Computed values

- rubidium germanium bromide in No. 161: hybrid DFT (HSE06) theoretical E_g^dir 1.67 eV
- MgAlSbTe in Pmn21: hybrid DFT (HSE06) theoretical E_g^dir 2.33 eV
- PN2H in R3: hybrid DFT (HSE06) theoretical E_g^dir 6.94 eV
- NaCuSn4Te5 in I-4: hybrid DFT (HSE06) theoretical E_g^dir 0.74 eV
- Be2CuInTe4 in No. 82: hybrid DFT (HSE06) theoretical E_g^dir 1.78 eV
- NaSrTi2VSiO10 in C2: DFT (r2SCAN) theoretical E_g^dir 3.27 eV
- AgAsSe2 in R-3m: hybrid DFT (HSE06) theoretical E_g^dir 1.25 eV; vs measured: AgAsSe2 (rocksalt (B1), Fm-3m): band gap 0.9 eV
- WSeS in R3m: r2SCAN+rVV10 theoretical E_g^dir 1.85 eV; vs measured: WSeS (alloy, P63/mmc): optical gap 1.77 eV (1 layer, micro-photoluminescence peak)